Task: estimate the DFT-PBEsol result for Ga2AsP [Cm].
Answer: volume 21.3 Å³ per atom

Measurements on LaAs (Fm-3m) find a bulk modulus of 92 GPa.
Q: What does PBE+D3 give for LaAs [F-43m]?
A: The bulk modulus is 43 GPa.

Task: estimate the DFT-PBE result for Cd4SSeTe2 [Pm] (at a pressure of 2 GPa).
Answer: longest distance from Cd to its first shell of neighbours 2.825 Å and change in volume -4.364 %

Task: estimate the GFN1-xTB (tight binding) result for RuCo3Si8 [Pmmm].
Answer: shear modulus (Hill average) 36.77 GPa and Young's modulus (Hill average) 102.5 GPa

Q: What does SevenNet-0 (machine-learned potential) give for HfPbSc2O6 [P4/mmm]?
A: The formation energy is -2.54 eV per atom.

Q: What does DFT-r2SCAN give for Hf2Nb3C2N3 [R3m] (at 6 GPa)?
A: The lattice constant a is 3.165 Å, the density is 10.46 g/cm³, the mean distance to the nearest neighbour is 2.199 Å and the mean distance from the Hf site to its 6 nearest neighbours is 2.218 Å.

Q: What does HSE06@PBE give for Sn3SiO8 [R-3] (ε_biax = -1.5% in the (10-10) plane)?
A: The computed smallest direct gap is 2.831 eV.

Task: estimate the HSE06@PBE result for AgNa2I3 [P-3m1].
Answer: computed band gap 3.54 eV

Q: What does r2SCAN+D3(BJ) give for La2GeCl2 [R-3m]?
A: The formation energy is -2.00 eV per atom.

Task: estimate the DFT (LDA) result for BiSb [P2/m].
Answer: computed band gap 0.00 eV

Q: What does rigid-ion Morse (force field) give for SnAl2BaO6 [R32] (at a pressure of 4.5 GPa)?
A: The volume is 10.8 Å³ per atom.

In experiments on unstrained AlAs (zinc blende, F-43m), the highest zone-centre phonon is 363 cm⁻¹ (Raman).
Q: What does DFT (LDA) give for wurtzite AlAs [P63mc] (+1.5% uniaxial strain along [1-100], other dimensions held) (remark: without LO-TO splitting)?
A: The highest zone-center phonon frequency is 358 cm⁻¹.